Computed values

Mo<sub>5</sub>Ta<sub>2</sub> (space group R-3m) (under biaxial strain of +1% in the (10-10) plane) was studied in PET-OMat-S (machine-learned potential), where its cell volume per atom equals 16.6 Å³/atom.
Within PBEsol+SOC, B2 InPd is found to have a cell volume per atom of 17.1 Å³/atom.
SnZnH<sub>6</sub> (space group R-3) was studied in rMS-RPBEl (remark: doubtful), where its cell volume per atom equals 12.2 Å³/atom.
Zn<sub>3</sub>Hg<sub>2</sub>MgSe<sub>6</sub> (space group Pmm2) (under an applied pressure of 2 GPa) was studied in r²SCAN+D4, where its cell volume per atom equals 24.4 Å³/atom.
Rh<sub>4</sub>YSi<sub>6</sub> (space group I-42m) was studied in GGA-PBEsol, where its cell volume per atom equals 16.0 Å³/atom.
In the lab, unstrained Li3VO4 (Pmn21) shows a volume of 10.65 Å³/atom (diffraction). Li3VO4 (space group P2/c) (-1% uniaxial strain along [010]) was studied in GGA-PBEsol, where its cell volume per atom equals 8.3 Å³/atom.
Within rev-vdW-DF2, GeH<sub>3</sub>F (space group P2<sub>1</sub>/c) is found to have a cell volume per atom of 13.0 Å³/atom.
Nb<sub>2</sub>WTaSi<sub>4</sub>P<sub>4</sub> (space group I4mm) was studied in SG4, where its cell volume per atom equals 14.5 Å³/atom.
CuAg<sub>2</sub>NiO<sub>4</sub> (space group P2/m) was studied in GGA-PBEsol (remark: doubtful), where its cell volume per atom equals 11.4 Å³/atom.
BaCuPS4 (space group I-4) was studied in GGA-PBEsol, where its cell volume per atom equals 25.4 Å³/atom.
PuNaKCl<sub>6</sub> (space group Cm) (under biaxial strain of +2% in the (001) plane) was studied in GGA-PBEsol, where its cell volume per atom equals 29.5 Å³/atom.
CO (space group Pnma) (at 0.5 GPa) was studied in r²SCAN+D3(BJ), where its cell volume per atom equals 18.0 Å³/atom.